DFT results

Formula  Space group  System  Method  Remark  Result  experiment
ZrV2SnSe8  C2  -  rVV10  -  formation energy -0.65 eV/atom  -
orthorhombic GaB2P3  Imm2, orthorhombic  (100) slab, t_film = 6.7 Å  r2SCAN+SOC  -  computed smallest direct gap 0.813 eV  -
tetragonal LaY2Cu  P4/mmm, tetragonal  (110) slab, t_film = 4.9 Å  DFT-r2SCAN  -  surface energy 0.85 J/m2  -
PbB2Se4  I422  (100) surface, 14.8 Å film  DFT-HSE06  -  surface energy 0.18 J/m2  -
cubic Y4PoTe3  Pm-3m, cubic  -  DFT-PBEsol  -  bulk modulus 66 GPa  -
triclinic Sn4Ge4Se7S  P1, triclinic  -  rev-vdW-DF2  -  computed band gap 0.68 eV  -
Sn2PtS4Se2  Cm  -  rev-vdW-DF2  doubtful: it includes the strain energy of another functional's geometry  formation energy -0.40 eV/atom  -
rhombohedral TiTe2  R-3m, rhombohedral  two-dimensional crystal, 1 layer thick  rVV10  -  work function 4.98 eV  TiTe2 (1T-CdI2 type, P-3m1): work function = 5.5 eV ((001) face, very-low-energy electron diffraction)
rock-salt NbC  Fm-3m, cubic  Cr replacing Nb, 1 in every 16 substituted  DFT-HSE06  -  density of states within about 0.4 eV of the Fermi level 0.299 states/eV per atom; spin polarisation near the Fermi level 0.22 %; largest spin moment on one atom 2.552 μB  -
monoclinic MnBiS2Br  C2/m, monoclinic  -  TM  not the ground state  largest spin moment on one atom 4.415 μB  -
FrBe2BO3F2  R32  N substituting for O, 1 in 12  DFT-HSE06  -  computed gap between filled and empty levels 3.766 eV; net spin moment of the cell 1 μB; largest spin moment on one atom 0.573 μB  -
MgSc4PtCu2  R-3m  (10-10) surface, 6.7 Å film  BEEF-vdW  -  work function 3.52 eV  -